Simulation summary

[GGA-PBE] NaLiTaNbO6 (R3): volume per atom = 12 Å³ per atom
[LDA] geikielite (MgTiO₃): volume per atom = 10 Å³ per atom; vs lab value: volume 10.25 Å³/atom (diffraction)
[r²SCAN] Nb3Ir3SnGeSi2 (Pm): volume per atom = 17 Å³ per atom
[LDA] CoBi₂GeO₆ (R3, #146), under biaxial strain of -2.25% in the (0001) plane: volume per atom = 11 Å³ per atom
[LDA] β-BiI, uniaxial strain ε = +3% along [100]: volume per atom = 39 Å³ per atom; vs lab value: unstrained BiI (C2/m): volume 39.78 Å³/atom (diffraction)
[r²SCAN] TaP (Fm-3m, #225): volume per atom = 16 Å³ per atom
[SevenNet-0 (machine-learned potential)] InGaAlP3 (P3m1), started as P3m1 (form 1): volume per atom = 23 Å³ per atom
[PBE+D3(BJ)] ZrReS₄ (P-6m2, #187), under biaxial strain of +1% in the (0001) plane: volume per atom = 20 Å³ per atom
[GGA-PBEsol] rock-salt HfN, under biaxial strain of +3.6% in the (111) plane: volume per atom = 12 Å³ per atom; vs lab value: unstrained HfN (Fm-3m): volume 11.53 Å³/atom (diffraction)
[GGA-PBE] C15 HfCo₂, treated as non-magnetic: volume per atom = 13 Å³ per atom; vs lab value: HfCo2 (Fd-3m): volume 13.68 Å³/atom (diffraction)
[LDA] B2NP (R3m): volume per atom = 9 Å³ per atom
[GFN1-xTB (tight binding)] Ga₄N₃Sb (P3m1, #156): volume per atom = 16 Å³ per atom
[r²SCAN] GaAlN2 (R3m): volume per atom = 11 Å³ per atom
[GGA-PBEsol] PdAuSn₆Bi₂ (P2, #3), under biaxial strain of -2.4% in the (100) plane: volume per atom = 25 Å³ per atom
[r²SCAN] KOs₂S₆ (Fd-3m, #227): volume per atom = 24 Å³ per atom
[GGA-PBEsol] Sr₂CuSbO₆ (Fm-3m, #225), uniaxial strain ε = +1% along [001]: volume per atom = 12 Å³ per atom
[SevenNet-0 (machine-learned potential)] RuPdGeSi (Pmn2₁, #31): volume per atom = 15 Å³ per atom
[PET-OMAD-S (machine-learned potential)] rock-salt SnSb (Fm-3m), +3% biaxial strain in the (001) plane: volume per atom = 30 Å³ per atom; vs lab value: unstrained SnSb (Fm-3m): volume 28.79 Å³/atom (diffraction)
[r²SCAN] SiMo4Ge7 (Pm): volume per atom = 16 Å³ per atom
[MACE-MPA-0 (machine-learned potential)] HfZrMoN3 (P3m1), -1.2% biaxial strain in the (0001) plane: volume per atom = 11 Å³ per atom
[SevenNet-l3i5 (machine-learned potential)] SrCaTa₂O₆ (Imm2, #44): volume per atom = 13 Å³ per atom
[LDA] PbTiO₃ (I4/mcm, #140): volume per atom = 12 Å³ per atom; vs lab value: PbTiO3 (P4mm): volume 12.62 Å³/atom (298 K, diffraction)
[LDA] rock-salt ZrC: volume per atom = 13 Å³ per atom; vs lab value: volume 12.98 Å³/atom (298 K, diffraction)
[MACE-MPA-0 (machine-learned potential)] Fe (Im-3m, #229), under biaxial strain of +1.6% in the (001) plane: volume per atom = 12 Å³ per atom; vs lab value: unstrained Fe (Im-3m): volume 11.64 Å³/atom (10 K, diffraction)